Simulation summary

| Formula | Space group | System | Functional | Result | measured |
|---|---|---|---|---|---|
| Bi3Te6Y | R3m | - | HSE06+D3 | calculated band-gap energy 0.9 eV | - |
| Bi2Te3-type indium(III) telluride | - | - | rev-vdW-DF2 | net spin moment 0.0 Bohr magnetons per atom | - |
| BFe6Si2 | P-62m | - | DFT-r2SCAN | cell volume per atom 11 Å3/atom | - |
| HfN2Ti | R-3m | pair: Hf Ti | PET-MAD, in a cluster expansion on structures that the potential relaxed and DFT didn't | proportion of antisites at 1000 K predicted by a cluster expansion of machine learning interatomic potential energies 50 %; chemical ordering energy from a cluster expansion fitted to a machine-learning potential -2 meV/atom | - |
| MnMoZr | Cmcm | - | DFT-r2SCAN | maximum local magnetic moment 3.06 μB; volume magnetization μ0M 0.00 T; magnitude of the spin polarization at the Fermi level 0.00 %; FM stabilisation energy against the most favourable competing order -46 meV per magnetic atom | - |
| CoCu2O6Te | I212121 | - | r2SCAN+U+rVV10 | modulus of rigidity 63 GPa; E 169 GPa | - |
| Sr2Al7Ge | P4mm | - | anisotropic Eliashberg theory in r2SCAN | anisotropic Eliashberg Tc (r2SCAN) 1.0 K | - |
| HfPt3 | Pmmn | - | DFT-r2SCAN | ΔHf -1.1 eV/atom | HfPt3 (P63/mmc): formation enthalpy -513 kJ/mol (298 K) |
| niobium iron antimonide half-Heusler | - | - | r2SCAN+rVV10 | cell volume per atom 17 Å3/atom | - |
| full-Heusler Co2FeGa | - | - | r2SCAN, at 300 K with vibrations | mean atomic volume at T = 300 K (r²SCAN, lattice vibrations included) 11.53 Å3/atom | volume 11.80 Å³/atom (diffraction) |
| Ni5Ru2 | C2/c | (31-2) face | DFT-r2SCAN | E_surf 2.3 J m⁻² | - |
| O3-NaCrO2 | R-3m | - | DFT-HSE06 | highest Γ-point phonon frequency without LO–TO splitting (HSE06) 581 cm^-1; Raman scattering efficiency of the strongest peak above 50 cm⁻¹ (HSE06) 55.6 10⁻⁹ per cm and steradian; sum of HSE06 scattering efficiencies of all Raman peaks above 50 cm⁻¹ excluding longitudinal optical phonons 77.3 10⁻⁹ per cm and steradian; HSE06 area fraction of the strongest peak in the Raman spectrum 72 %; HSE06 Raman shift of the most intense line 581 cm^-1 | - |
| FeLa3MnS7 | P63 | - | DFT-r2SCAN | modulus of rigidity 29 GPa; E 75 GPa | - |
| Mo2O8RbSc | P-3m1 | - | AMSET (on r2SCAN's bands) | electron mobility (μe) in the PD 8.9 cm²/Vs; mobility μp of holes in the photodiode material 2.6 cm²/Vs | - |
| α-gallium oxide | - | - | DFT-HSE06 | optical birefringence at a wavelength of 193 nm based on the HSE06 electronic structure 0.063; real part of the complex refractive index at 193 nm from HSE06 bands 2.15 | - |
| AgGaMgSe3 | Cm | - | MPB, on r2SCAN+rVV10 with the gap of HSE06 | minimum pitch between two waveguides at 1550 nm 1622 nm | - |